Simulation summary

Task: estimate the HSE06 result for chalcopyrite copper gallium sulfide (remark: doubtful: two programs disagree under PBEsol).
Answer: computed band gap 2.15 eV
In experiments on it, the band gap is 2.49 eV.

Q: What does PBEsol give for ordered In0.2Al0.8As0.4P0.6 (space group R3m, #160) (remark: without LO-TO splitting)?
A: The highest zone-center phonon is 449 cm⁻¹.

Task: estimate the r2SCAN+D4 result for CaHOF (space group R3m) (+1.6% biaxial strain in the (0001) plane).
Answer: energy relative to the unstrained cell 2.782 meV/atom and mean in-plane stress, positive in tension 2.022 GPa

Q: What does LDA give for Ge2S3 (space group R-3, #148) (+2% uniaxial strain along [0001], other dimensions held)?
A: The computed band gap is 0.26 eV.

Q: What does PBEsol give for MoPt2Ag (space group P4/mmm, #123)?
A: The elastic constant C13 is 170.7 GPa, the elastic constant C33 is 304.2 GPa, the elastic constant C44 is 97.42 GPa, the Poisson's ratio (Hill average) is 0.312, the longitudinal speed of sound in a polycrystal is 4.674 km/s and the transverse speed of sound in a polycrystal is 2.442 km/s.

Task: estimate the r2SCAN result for Nb3B4 (space group Immm, #71) (-1.6% biaxial strain in the (100) plane).
Answer: lattice constant a 3.171 Å, lattice constant b 3.250 Å, lattice constant c 13.87 Å, density 7.482 g/cm³, mean distance to the nearest neighbour 2.052 Å and shortest distance from Nb to its first shell of neighbours 2.338 Å
As measured, Nb3B4 (Immm) has a = 3.137, b = 3.305, c = 14.82 Å (diffraction, on the paper's own axes). As measured, unstrained Nb3B4 (D7b, orthorhombic, Immm) has a density of 7.33 g/cm³.

Q: What does HSE06 give for Hf2VAu (space group P4/mmm, #123)?
A: The formation energy is -0.21 eV per atom.

Q: What does HSE06 give for Pb2ZnSnSe4 (space group P2/m, #10)?
A: The density of states within about 0.2 eV of the Fermi level is 0.026 states/eV per atom.

Task: estimate the r2SCAN+SOC result for CrNi2Ag (space group P4/mmm, #123) (at 2.5 GPa).
Answer: density of states within about 0.2 eV of the Fermi level 0.836 states/eV per atom and mean Fermi velocity 3.381 10⁵ m/s

Q: What does HSE06 give for MoSi2-type Au2Al (+3% biaxial strain in the (110) plane)?
A: The density of states within about 0.2 eV of the Fermi level is 0.196 states/eV per atom, the mean Fermi velocity is 13.43 10⁵ m/s and the mean in-plane stress, positive in tension is 3.432 GPa.

Task: estimate the r2SCAN result for MoIrGeSi (space group Cmmm, #65).
Answer: volume 13.9 Å³ per atom

Q: What does HSE06 give for Sc4As3Te (space group Cmmm)?
A: The bulk modulus is 88 GPa.

Q: What does PET-MAD-S 1.6 (machine-learned potential) give for Ga4CO4 (space group I-4, #82)?
A: The volume is 12.9 Å³ per atom.

Q: What does PBEsol give for InMoO4F (space group C2/m, #12)?
A: The volume is 17.5 Å³ per atom.

Task: estimate the r2SCAN result for PbSi3CGe3 (space group Pmm2, #25) (+1.2% biaxial strain in the (100) plane).
Answer: volume 20.7 Å³ per atom

Task: estimate the PET-OMAD-S+D3(BJ) (machine-learned potential) result for ordered LiNbSe1.5S0.5 (space group P3m1, #156).
Answer: volume 16.1 Å³ per atom